When Ga$_{2}$BaGeS$_{6}$ in P1, no. 1 is calculated with r²SCAN, the ε$_{∞}$ (r2SCAN) is 5.29.

We ran r²SCAN+rVV10 on GaPd$_{2}$Ba(1 2 0) in Pnma, no. 62 and found that its γ$_{surf}$ is 0.85 J m-2.

When Ir$_{3}$Ti$_{2}$La in P6/mmm, no. 191 is calculated with r²SCAN, the calculated density is 12.23 g/cm^3, the cohesive energy is 6.63 eV per atom and the density of states at the Fermi energy is 0.438 per eV per atom.

When Ag2CdO4 in I41/amd is calculated with r²SCAN, the ΔH$_{f}$ is -0.36 eV per atom.

When InZr$_{2}$Sc in P4/mmm, no. 123 is calculated with r²SCAN, the surface energy of the most stable facet and termination is 1.13 J m-2 and the Φ (lowest-energy face, lowest-energy termination) is 3.43 eV.

We ran r²SCAN+D4 on mitrofanovite Pt3Te4 in R-3m and found that its calculated density is 10.92 g/cm^3, its E$_{hull}$ (compound itself excluded from the hull) is -6 meV atom⁻¹ and its density of states at the Fermi energy is 0.29 per eV per atom.

We ran r²SCAN on the sodium interstitial in Mg$_{4}$Bi$_{2}$O$_{9}$ in P-3c1, no. 165 and found that its change in cell volume induced by one extra sodium atom is 13.1 Å^3 and its ΔM$_{tot}$ of the cell on adding one Na atom is 0.00 μ_B.

When Cu2CdSiSe3S in Cm is calculated with r²SCAN, the calculated density is 5.18 g/cm^3, the E$_{hull}$ (compound itself excluded from the hull) is 7 meV atom⁻¹ and the cohesive energy is 3.52 eV per atom.

We ran r²SCAN+rVV10 on ZrCrKS$_{4}$ in P2/m, no. 10 and found that its ΔH$_{f}$ is -1.53 eV per atom.

We ran r²SCAN on Y4Pt2GeAs in Pm and found that its K$_{0}$ is 97 GPa.

We ran r²SCAN on BiGd$_{2}$O$_{2}$(0 0 1) in I4/mmm, no. 139 and found that its γ$_{surf}$ is 1.03 J m-2.

We ran DD-RSH-CAM with spin-orbit coupling on KYP2O7 in P21/m and found that its calculated bandgap energy is 10.04 eV.

We ran r²SCAN on AlMn$_{6}$Ge(1 1 2) in C2/m, no. 12 and found that its work function φ is 4.30 eV.

When the (210) surface of LiRhAl2 in Fm-3m is calculated with r²SCAN+rVV10, the γ$_{surf}$ is 1.80 J m-2.

We ran r²SCAN on RbOCN in Ima2, no. 46 and found that its ε$_{STH}$ − ε$_{VBM}$ is 1.85 eV and its energy gain upon hole self-trapping is 0.79 eV.

We ran HSEsol on Cd$_{23}$Mg$_{8}$SiSe$_{32}$ in P-42m, no. 111 and found that its calculated bandgap energy is 0.79 eV.

When Nb$_{4}$Ti$_{3}$Ba$_{8}$O$_{24}$ in P-3m1, no. 164 is calculated with HSE, the calculated smallest direct gap is 3.46 eV.

When AgNaSb$_{2}$ in Cmcm, no. 63 is calculated with r²SCAN+rVV10, the cell volume per atom is 27.0 A^3/atom.

We ran r²SCAN+D4 on alpha-GeSe in Pnma and found that its K$_{0}$ is 26 GPa. When GeSe (Pnma) is measured, the bulk modulus is 37.9 GPa.

We ran r²SCAN, from the Fermi surface on Ni$_{8}$Fe$_{3}$ in C2/m, no. 12 and found that its mean free-carrier plasma frequency ω$_{pl}$ is 5.76 eV.

We ran HSEsol on Mg8AlSn7As16 in I-4 and found that its cell volume per atom is 26.7 A^3/atom.

When SbTe5 in P2/m is calculated with r²SCAN+D4, the cell volume per atom is 31.8 A^3/atom.

We ran r²SCAN on MnNiAs in F-43m and found that its calculated bandgap energy is 0.00 eV.

When Pt$_{2}$Ni$_{5}$(3 1 -1) in C2/m, no. 12 is calculated with r²SCAN, the work function φ is 4.96 eV.